Computed values

Task: estimate the r²SCAN result for Pb2ZrTiO6 (P4/mmm, tetragonal).
Answer: E_form -2.57 eV atom⁻¹

Q: What does GGA-PBE give for Hf3SnO8 (Pmm2, orthorhombic) (under uniaxial strain of +1% in the [100] direction) (remark: doubtful)?
A: The m_h* (harmonic average over directions) is 1.536 mₑ.

Q: What does revTPSS give for K2TaNbS6 (Pmm2) (remark: doubtful: it includes the strain energy of another functional's geometry)?
A: The E_form is -0.97 eV atom⁻¹.

Q: What does r²SCAN give for HfTi3O8 (Cm, monoclinic) (biaxial ε_∥ = +1.2%, (001) plane)?
A: The computed band-gap energy is 2.36 eV.

Task: estimate the GGA-PBE result for HfTaAlC (P-3m1) (P-3m1 order with 0% unlike pairs).
Answer: volume 15.5 Å³/atom

Task: estimate the DFT-LDA result for YLuTa2O8 (P2, monoclinic) (remark: doubtful: it includes the strain energy of another functional's geometry).
Answer: E_form -3.60 eV atom⁻¹

Q: What does PET-OMAD-S (machine-learned potential) give for HfGe2 (Cmcm) (-0.5% biaxial strain in the (001) plane)?
A: The E_strain is 0.480 meV/atom and the average of the two in-plane principal stresses (tension taken as positive) is -0.861 GPa.

Task: estimate the revPBE result for W2MoSi6 (C2/m) (remark: doubtful: it includes the strain energy of another functional's geometry).
Answer: E_form -0.37 eV atom⁻¹

Task: estimate the GGA-PBEsol result for MgZn2O3 (P3m1, trigonal) (biaxial ε_∥ = -0.75%, (0001) plane).
Answer: E_strain 0.960 meV/atom and average of the two in-plane principal stresses (tension taken as positive) -1.605 GPa

Task: estimate the SevenNet-0 (machine-learned potential) result for ZrTi2NbO8 (P-1, triclinic).
Answer: Hill-averaged shear modulus G_H 76.98 GPa and Hill-averaged Young's modulus 204.2 GPa

Q: What does GGA-PBE give for Sr3HfMoO7 (I4mm, tetragonal)?
A: The volume is 14.4 Å³/atom.

Task: estimate the r²SCAN result for SrBaZr2O6 (P4/mmm, tetragonal) (remark: doubtful).
Answer: m_h* (harmonic average over directions) 1.282 mₑ

Task: estimate the LAK result for AuIn4 (Ccce, orthorhombic) (remark: doubtful: it includes the strain energy of another functional's geometry).
Answer: E_form -0.12 eV atom⁻¹

Task: estimate the SevenNet-0 (machine-learned potential) result for Al4Sb3P (Amm2, orthorhombic) (ordered, space group Imm2).
Answer: E_form -0.24 eV atom⁻¹

Q: What does MACE-MPA-0 (machine-learned potential) give for TiWAl2Ni2 (Imm2, orthorhombic) (remark: without LO-TO splitting)?
A: The highest phonon wavenumber at q = 0 (without LO–TO splitting) is 505 cm-1.

Q: What does GGA-PBEsol give for InAlPSb (Pmm2, orthorhombic) (under 0.5 GPa)?
A: The maximum distance from In to its first-shell neighbors is 3.232 Å and the (V − V_0)/V_0 is -0.734 %.

Task: estimate the GGA-PBE result for wurtzite ZnSe (under uniaxial strain of +1.6% in the [0001] direction).
Answer: computed band-gap energy 1.10 eV
In the lab, unstrained ZnSe (wurtzite, P63mc) shows a band gap of 2.83 eV (300 K, direct).

Task: estimate the GGA-PBE result for TiSi (Cmmm, orthorhombic) (under uniaxial strain of +1.5% in the [001] direction).
Answer: electronic density of states near the Fermi level (within about 0.2 eV) 0.585 states/eV per atom, E_strain 1.537 meV/atom and uniaxial stress σ (positive in tension) 2.170 GPa

Q: What does GGA-PBEsol give for cubic KCdF3 (Pm-3m, cubic) (under 12 GPa)?
A: The volume is 14.7 Å³/atom.
In the lab, KCdF3 (Pnma) at ambient pressure shows a volume of 16.13 Å³/atom (diffraction).

Q: What does GGA-PBEsol give for TiSiC2 (Ima2) (remark: doubtful)?
A: The ε_s is 19.8.

Q: What does GGA-PBEsol give for BaCaSi4 (C2221, orthorhombic)?
A: The unit-cell parameter a is 9.104 Å, the b is 9.298 Å, the c lattice constant is 6.523 Å, the theoretical density is 3.486 g/cm^3, the mean nearest-neighbour distance is 2.641 Å and the distance from barium to the closest atom in its first coordination shell is 3.241 Å.

Task: estimate the GGA-PBEsol result for monoclinic HfO2.
Answer: electron band mass 1.26 mₑ

Task: estimate the GGA-PBEsol result for Sb4O5S5 (P-1, triclinic).
Answer: volume 21.9 Å³/atom

Task: estimate the GGA-PBEsol result for a sheet of ScGe2SbS5 (+2% biaxial strain in its plane) (remark: doubtful).
Answer: ionization potential 6.65 eV

Q: What does GGA-PBE give for GaAl2P2As (Imm2, orthorhombic)?
A: The volume is 21.7 Å³/atom.

Task: estimate the HSE06@PBE result for CaZn2O3 (P3m1, trigonal).
Answer: computed band-gap energy 2.54 eV

Task: estimate the GGA-PBEsol result for D019 Ti3Ga (P63/mmc, hexagonal) ((0001) in-plane biaxial strain of +1.5%, no out-of-plane cell relaxation).
Answer: lowest zone-center optical phonon frequency (negative if imaginary) 130.7 cm-1

Task: estimate the PET-MAD-S 1.6 (machine-learned potential) result for In2O (Pn-3m).
Answer: lowest zone-center optical phonon frequency (negative if imaginary) -80.35 cm-1

Task: estimate the GGA-PBEsol result for TiSiO4 (Cmmm, orthorhombic) (remark: doubtful).
Answer: lowest zone-center optical phonon frequency (negative if imaginary) 92.11 cm-1, average ε_∞ 5.738 and long-wavelength index of refraction (isotropic average) 2.396

Q: What does PBE+D3(BJ) give for Zr2Sn2SSe7 (Cm, monoclinic)?
A: The volume is 24.8 Å³/atom.

Q: What does PET-OMat-S (machine-learned potential) give for DyY (Pm-3m) (remark: not the ground state)?
A: The total energy with respect to the P-6m2 structure is 131.5 meV/atom.

Q: What does GGA-PBE give for hcp Co?
A: The volume is 10.8 Å³/atom.
Experiment gives it a volume of 11.08 Å³/atom (diffraction).